At the r2SCAN+rVV10 level, orthorhombic InCuTeS (I212121) shows a shear modulus of 23 GPa and a Young's modulus of 61 GPa.
At the DFT-r2SCAN level, rhombohedral Ga2Fe3 (R-3m) shows a volume of 13.7 Å³ per atom.
According to DFT-r2SCAN, rhombohedral ordered Hf0.5Ti0.5N (R-3m) has a bulk modulus of 274 GPa.
According to the RPA on formation and cohesion (on r2SCAN's orbitals), Sb2TeSe2 (R3m) has a cohesive energy by the RPA of 2.70 eV per atom and a formation energy by the RPA of -0.21 eV per atom.
According to r2SCAN+DMFT at 600 K, paramagnetic, Ruddlesden–Popper V2Sr3O7 has a largest instantaneous local moment along one axis by DMFT of 1.55 μB and a gap of the paramagnet by DMFT of 0.0 eV.
According to DFT-r2SCAN, the (112) tetragonal TiSb2 surface (I4/mcm) has a surface energy of 0.84 J/m².
At the PBEsol+DMFT at 600 K with a fixed double counting level, orthorhombic Ga5MnV (Cmmm) shows a magnetic ions' share of the states at the poorer edge of the gap by DMFT, taken as 0 if there is no gap or a wide band sets it of 0.00 % and a mean lasting moment of the Mn atoms by DMFT of 2.41 μB.
At the DFT-r2SCAN level, TiVGeC (P63mc) shows a formation energy of -0.71 eV per atom.
According to DFT-r2SCAN, triclinic Al12Fe7 (P-1) has a net magnetic moment of 0.00 μB per atom.
According to DFT-r2SCAN, antiperovskite TlTi3C has a volume of 15.3 Å³ per atom.
In experiments on Mn3Cu2O8 (C2/m), the volume is 10.04 Å³/atom (diffraction). According to DFT-HSE06, monoclinic Mn3Cu2O8 (C2/m) has a volume of 10.0 Å³ per atom.
According to r2SCAN+U, monoclinic CoMgO2 (P21/m) has a bulk modulus of 179 GPa.
At the DFT-r2SCAN level, trigonal Mg2CaAs2 (P-3m1) shows a formation energy of -1.14 eV per atom.
According to DFT-r2SCAN, orthorhombic AlGd3O6 (Cmc21) (remark: the magnetic order is undecided) has a largest atomic moment of 6.86 μB, a magnetisation of 0.60 T and a lead of parallel spins over the best other order of -3 meV per magnetic atom.
At the DFT-r2SCAN level, chalcopyrite GaLiTe2 (I-42d) shows a shear modulus of 15 GPa and a Young's modulus of 37.5 GPa.
According to AFQMC on cohesion (against r2SCAN+rVV10), tetragonal AlLiTe2 (I-42d) has a correction by AFQMC to the cohesive energy of -0.04 eV per atom.
According to DFT-r2SCAN, trigonal In2Sc4O9 (P-3c1) has a net magnetic moment of 0.00 μB per atom.
According to DFT-r2SCAN, tetragonal PbCu2Th2 (P4/mbm) has a volume of 23.4 Å³ per atom.
At the DFT-r2SCAN level, Mn2Co4GaGe (R-3m) shows a formation energy of -0.26 eV per atom.
At the DFT-r2SCAN level, Fe2Ni5Al (I4/mmm) shows a largest atomic moment of 2.96 μB, a magnetisation of 1.04 T, a size of the spin polarisation at Fermi level of 37 % and a lead of parallel spins over the best other order of 11 meV per magnetic atom.
According to DFT-r2SCAN, tetragonal V8O (P42/mnm) has a density of 6.31 g/cm³, an energy above competing phases of -31 meV/atom, a cohesive energy of 5.01 eV/atom and a states at Fermi level of 0.80 per eV per atom.
According to DFT-r2SCAN, monoclinic Ag3Pd7 (C2/m) (spin polarization neglected) has a shear modulus of 46 GPa and a Young's modulus of 126 GPa.
At the DFT-r2SCAN level, the (010) orthorhombic Zn5Hf3 surface (Cmcm) shows a surface energy of 1.85 J/m².
At the r2SCANh level, orthorhombic VO (Pmmn) shows a band gap by r2SCANh of 2.88 eV and an excess of the least direct gap over the band gap by r2SCANh of 0.41 eV.
According to DFT-r2SCAN, the (112) monoclinic Al5Cu6 surface (Cm) has a surface energy of 1.01 J/m².
At the DFT-r2SCAN level, SrZn (Pnma) shows a density of 4.04 g/cm³, an energy above competing phases of -12 meV/atom and a cohesive energy of 1.83 eV/atom.
According to r2SCAN+U, AcVO4 (P21/c) has a net magnetic moment of 0.00 μB per atom.
According to DFT-r2SCAN, the (20-1) monoclinic Pt6Si5 surface (P21/m) has a work function of 4.93 eV.
As measured, the (110) surface of GaAs (F-43m) has a surface energy of 0.76 J/m² ((110) face, fracture surface energy). At the r2SCAN+rVV10 level, the (110) surface of zinc-blende GaAs (F-43m) shows a surface energy of 0.86 J/m².
At the r2SCAN+U level, monoclinic MoCrLaCaO6 (Pc) shows a net magnetic moment of 0.10 μB per atom.
According to DFT-r2SCAN, the (311) spinel Co2MgO4 surface (spin polarization neglected) has a surface energy of 2.19 J/m².
At the DFT-PBEsol level, tetragonal Ni2ScSi3 (I4/mmm) shows a bulk modulus of 151 GPa.